| formula | space group | system | functional | remark | result | experiment |
|---|---|---|---|---|---|---|
| orthorhombic Mo₂SiGe₃ | Pmc2₁, #26 | neutral germanium self-interstitial (Geᵢ), 24 atoms per supercell, pure elements as reference | optB86b-vdW | doubtful: it includes the strain energy of another functional's geometry | formation enthalpy 6.2 eV | - |
| monoclinic TiV₃Co₂Pd₂Si₄ | Pm, #6 | - | SevenNet-l3i5 (machine-learned potential) | - | Hill shear modulus 62.22 GPa; polycrystalline Young's modulus (Hill) 167.7 GPa; highest zone-center phonon frequency of the computed cell 398.1 cm-1; mixing energy relative to TiV₃Co₄Si₄ and TiV₃Pd₄Si₄ in the Pm structure 16.85 meV per atom; Voigt-Reuss-Hill Poisson ratio ν_VRH 0.347; longitudinal sound speed in the polycrystalline material 6.295 km/s | - |
| monoclinic MgCdTeS | Cm, #8 | - | HSE06@PBE | - | theoretical band gap Eg 2.2 eV | - |
| rhombohedral K₄ZnAs₂ | R3̄m, #166 | neutral missing potassium atom (v_K) (9-fold site), 28 atoms per supercell, pure elements as reference | PBE+D3(BJ) | doubtful: it includes the strain energy of another functional's geometry | formation enthalpy 1.9 eV | - |
| monoclinic W₃TaMo₂B₂P₂ | Pm, #6 | - | PET-OMAD-S (machine-learned potential) | - | volume per atom 13 Å³/atom | - |
| Al4BSb3As2 | Cm | - | PBE+D4 | - | theoretical band gap Eg 0.6 eV | - |
| cubic SiGeC₄N₈ | P4̄3m, #215 | - | DFT (r2SCAN) | doubtful | average electron effective mass 1.13 mₑ | - |
| RbBr | Pm-3m | (110) surface, 5.6 Å film | HSE06@PBE | - | theoretical band gap Eg 4.9 eV | bulk RbBr (Fm-3m): band gap = 7.5 eV (at an uncertain temperature) |
| ZrO2 | P42/nmc | (101) surface, 5.9 Å film | hybrid DFT (HSE06) | - | theoretical band gap Eg 5.2 eV | bulk ZrO2 (tetragonal, P42/nmc): band gap = 5.8 eV |
| Al4P2AsSb | R3m | - | DFT (LDA) | doubtful: the gap is so narrow that the bands may be inverted | directional harmonic mean hole mass ⟨1/mh*⟩⁻¹ 0.258 mₑ | - |
| NbWSe4 | P-6m2 | neutral Se vacancy (next to 3 W), 24-atom cell, from the pure elements | DFT (LDA) | doubtful: it includes the strain energy of another functional's geometry | formation enthalpy 4.0 eV | - |
| hexagonal ScCdSn | P6̄2m, #189 | - | SevenNet-0 (machine-learned potential) | - | volume per atom 24 Å³/atom | - |
| orthorhombic CoRu(0 0 1) slab | Cmcm, #63 | 11.7 Å thick | r2SCAN+rVV10 | doubtful: it includes the strain energy of another functional's geometry | specific surface energy 2.7 J/m^2 | - |
| PtZrSnSe₆ | - | freestanding sheet | DFT (r2SCAN) | - | ionisation energy 6.1 eV | - |
| cubic CuPt₃Al₁₂ | Im3̄m, #229 | - | EAM (force field) | - | Hill shear modulus 47.85 GPa; polycrystalline Young's modulus (Hill) 128.9 GPa; highest zone-center phonon frequency of the computed cell 308.4 cm-1; mixing energy relative to CuAl₃ and PtAl₃ in the Pm3̄m structure 0.210 meV per atom; Voigt-Reuss-Hill Poisson ratio ν_VRH 0.346; longitudinal sound speed in the polycrystalline material 5.557 km/s | - |
| orthorhombic HfTi₂N₃ | Immm, #71 | - | PET-OMAD-S (machine-learned potential) | - | bulk elastic modulus 255 GPa | - |
| Ge2TeSe | Pmc21 | sheet, 3 layers | PBE0@PBE | - | theoretical minimum direct band gap 1.377 eV | - |
| rhombohedral Al₂TeSe | R3m, #160 | freestanding sheet, 1L | HSE06@PBE | doubtful | EA 3.5 eV | - |
| monoclinic Ti₂PdNiSi₄ | Pm, #6 | - | DFT-PBEsol | - | a-axis length 5.115 Å; cell length b 3.693 Å; lattice constant c 5.984 Å | - |
| rhombohedral Sc₂ZnSnO₆ | R3, #146 | - | SevenNet-0 (machine-learned potential) | - | elastic tensor component C44 50.92 GPa | - |
| monoclinic Sc₃Au₃Ga₈ | C2/m, #12 | neutral missing gold atom (v_Au) (10-fold site), 28 atoms per supercell, pure elements as reference | DFT-PBE | - | formation enthalpy 0.3 eV | - |
| monoclinic Cd₂Zn₃S₅ | Cm, #8 | neutral missing sulfur atom (v_S) (site 2 of 5), supercell of 30 atoms | DFT-PBE | - | theoretical maximum gap around the Fermi energy 1.429 eV; theoretical E_LUMO − E_HOMO 1.429 eV | - |
| NbGe2 | P6222 | (0001) surface, 9.1 Å film | DFT (r2SCAN) | - | work function 4.3 eV | - |
| chalcopyrite BeSnAs₂(1 1 0) slab | - | 4.0 Å thick | RPBE | - | ionisation energy 5.0 eV | - |
| Fe₃Pt | - | slab model of the (111) surface, ≈11 Å thick, Fe → Ru substitution at the outermost Fe sites | DFT-PBEsol | - | mean NN distance 2.531 Å; thickness between the outermost atoms 8.666 Å; substituent–host NN distance in the slab 2.507 Å | - |
| GaAlNAs | P3m1 | Zn substituting for Ga, 25% Zn | DFT-PBE | - | DOS near EF (about ±0.4 eV) 0.140 states/eV per atom | - |
| orthorhombic hafnium oxide (HfO₂) | Pbca, #61 | (0 0 1) surface, 5.1 Å thick | DFT (LDA) | - | ionisation energy 7.6 eV | - |
| In2ScAlO6 | P-6m2 | neutral O vacancy (next to 3 Al), 40-atom cell | HSE03 | - | theoretical maximum gap around the Fermi energy 2.101 eV; theoretical E_LUMO − E_HOMO 0.921 eV | - |
| Pt2SSe2Te | P3m1 | Br substituting for S, 1 in 4 | PBE+D3(BJ) | - | DOS near EF (about ±0.4 eV) 0.327 states/eV per atom | - |
| trigonal ScGe₂SbTe₅ | P3m1, #156 | - | rev-vdW-DF2 | - | a-axis length 4.213 Å; lattice constant c 17.07 Å | - |
| trigonal In₂Ga₂SSe₃ | P3m1, #156 | - | HSE06@PBE | - | theoretical band gap Eg 1.3 eV | - |
| rhombohedral FeMnSSe(112̄0) slab | R3m, #160 | 5.2 Å thick | DFT (r2SCAN) | - | work function 4.3 eV | - |